Simulation summary

compound; symmetry; system; functional; remark; result; experiment
spinel Cd2SiO4; -; -; DFT-HSE06; -; "calculated minimum vertical gap between the valence and conduction bands 2.88 eV; bandgap calculated with spin–orbit coupling (SOC) 2.88 eV"; -
monoclinic Er2SiO5; C2/c, no. 15; -; DFT-HSE06; 4f levels left out; "calculated minimum vertical gap between the valence and conduction bands 6.11 eV; bandgap calculated with spin–orbit coupling (SOC) 5.92 eV"; -
cubic Li2WO4; Fd-3m, no. 227; -; DFT-HSE06; -; calculated minimum vertical gap between the valence and conduction bands 6.39 eV; -
Ga4(OH)8Cl3F; P1; -; DFT-HSE06; -; "calculated minimum vertical gap between the valence and conduction bands 5.09 eV; bandgap calculated with spin–orbit coupling (SOC) 5.06 eV"; -
Sr10Sb2Te7; Cmcm; -; DFT-HSE06; -; calculated minimum vertical gap between the valence and conduction bands 1.71 eV; -
orthorhombic AlSi2C2N; Cmc21, no. 36; -; DFT-HSE06; -; calculated minimum vertical gap between the valence and conduction bands 4.05 eV; -
Li16Zn8Ge8O31(O2); P1; -; DFT-HSE06; -; "calculated minimum vertical gap between the valence and conduction bands 4.34 eV; bandgap calculated with spin–orbit coupling (SOC) 4.24 eV"; -
cubic CdIr2Se4; Fd-3m, no. 227; -; DFT-HSE06; -; "calculated minimum vertical gap between the valence and conduction bands 1.76 eV; bandgap calculated with spin–orbit coupling (SOC) 1.64 eV"; -
Sn3Sb2SeI4; R3m; -; DFT-HSE06; -; calculated minimum vertical gap between the valence and conduction bands 0.68 eV; -
LiReO4; I41cd; -; DFT-HSE06; -; calculated minimum vertical gap between the valence and conduction bands 5.73 eV; -
monoclinic HfO2; -; -; DFT-HSE06; -; calculated minimum vertical gap between the valence and conduction bands 5.79 eV; smallest direct gap 5.61 eV (monoclinic, powder, 300 K, diffuse reflectance)
rhombohedral ordered Ga0.5Al1.5O3; R3, no. 146; -; DFT-HSE06; -; "calculated minimum vertical gap between the valence and conduction bands 6.96 eV; bandgap calculated with spin–orbit coupling (SOC) 6.88 eV; crystal density 4.68 g/cm3; decomposition energy (negative if stable) 13 meV/atom"; Ga0.5Al1.5O3 (alloy, R-3c): band gap 7.88 eV (film, XPS energy-loss onset)
monoclinic ScAl(BO3)2; P2/c, no. 13; -; DFT-HSE06; -; calculated minimum vertical gap between the valence and conduction bands 6.55 eV; -
CuAu-ordered In0.5Al0.5As; P-4m2, no. 115; -; DFT-HSE06; -; "calculated minimum vertical gap between the valence and conduction bands 1.53 eV; bandgap calculated with spin–orbit coupling (SOC) 1.42 eV"; -
triclinic Cs3BaSiAsS3; P1, no. 1; -; HSE06+D3; -; "calculated minimum vertical gap between the valence and conduction bands 2.56 eV; bandgap calculated with spin–orbit coupling (SOC) 2.53 eV; crystal density 4.33 g/cm3; decomposition energy (negative if stable) 138 meV/atom"; -
tetragonal perovskite TiSnO3; P4mm, no. 99; -; DFT-r2SCAN; -; calculated minimum vertical gap between the valence and conduction bands 2.36 eV; -
monoclinic ZnP2O6; C2/c, no. 15; -; DFT-HSE06; -; "calculated minimum vertical gap between the valence and conduction bands 6.84 eV; crystal density 3.42 g/cm3; decomposition energy (negative if stable) 11 meV/atom"; ZnP2O6 (amorphous): density 2.88 g/cm³ (melt-quenched glass)
cubic TaNiGa; F-43m, no. 216; -; DFT-HSE06; -; "calculated minimum vertical gap between the valence and conduction bands 0.46 eV; bandgap calculated with spin–orbit coupling (SOC) 0.28 eV"; -
orthorhombic K2SrBr4; Pbam, no. 55; -; DFT-HSE06; -; calculated minimum vertical gap between the valence and conduction bands 5.52 eV; -
monoclinic Rb2SrTaO3N; Pc, no. 7; -; r2SCAN+rVV10; -; calculated minimum vertical gap between the valence and conduction bands 3.67 eV; -
LiSr4SbS3; P63/mmc; -; DFT-HSE06; -; "calculated minimum vertical gap between the valence and conduction bands 2.05 eV; bandgap calculated with spin–orbit coupling (SOC) 1.11 eV"; -
monoclinic CsAg3Se2; C2/m, no. 12; -; r2SCAN+rVV10; -; calculated minimum vertical gap between the valence and conduction bands 0.48 eV; -
monoclinic Cd11Zn4InNTe15; Cm, no. 8; no spin; HSEsol; -; "calculated minimum vertical gap between the valence and conduction bands 1.18 eV; crystal density 5.97 g/cm3"; -
ZrO2; Pbcn; -; DFT-HSE06; -; "calculated minimum vertical gap between the valence and conduction bands 5.96 eV; bandgap calculated with spin–orbit coupling (SOC) 5.96 eV"; "ZrO2 (P21/c): band gap 5.5 eV; ZrO2 (monoclinic, P21/c): smallest direct gap 5.3 eV (electron energy loss spectroscopy)"
orthorhombic YAgBr2Cl2; Cmmm, no. 65; -; HSEsol; -; "calculated minimum vertical gap between the valence and conduction bands 3.50 eV; crystal density 4.05 g/cm3; decomposition energy (negative if stable) 41 meV/atom"; -
triclinic Cs4Sb4TeSe4S3; P-1, no. 2; -; DFT-HSE06; -; "calculated minimum vertical gap between the valence and conduction bands 2.23 eV; bandgap calculated with spin–orbit coupling (SOC) 2.12 eV"; -
tetragonal Na4Li2(O2)(SO4)2; I4/mmm, no. 139; -; DFT-HSE06; -; calculated minimum vertical gap between the valence and conduction bands 5.25 eV; -
rhombohedral Li3LaAs2; R-3m, no. 166; -; DFT-HSE06; -; "calculated minimum vertical gap between the valence and conduction bands 1.27 eV; bandgap calculated with spin–orbit coupling (SOC) 0.85 eV"; -
hexagonal Ra7H12Cl2; P-6, no. 174; -; DFT-HSE06; -; "calculated minimum vertical gap between the valence and conduction bands 4.45 eV; bandgap calculated with spin–orbit coupling (SOC) 4.33 eV"; -
monoclinic TlGd4Al3Ta2O16; P21/c, no. 14; -; DFT-HSE06; -; calculated minimum vertical gap between the valence and conduction bands 4.83 eV; -
hexagonal Cs2MgAuAs; P63/mmc, no. 194; -; DFT-HSE06; -; "calculated minimum vertical gap between the valence and conduction bands 1.20 eV; bandgap calculated with spin–orbit coupling (SOC) 1.09 eV"; -
trigonal HgCd3Cl4F4; P-3m1, no. 164; -; HSE06+D3; -; "calculated minimum vertical gap between the valence and conduction bands 3.62 eV; bandgap calculated with spin–orbit coupling (SOC) 3.56 eV; crystal density 5.57 g/cm3; decomposition energy (negative if stable) 15 meV/atom"; -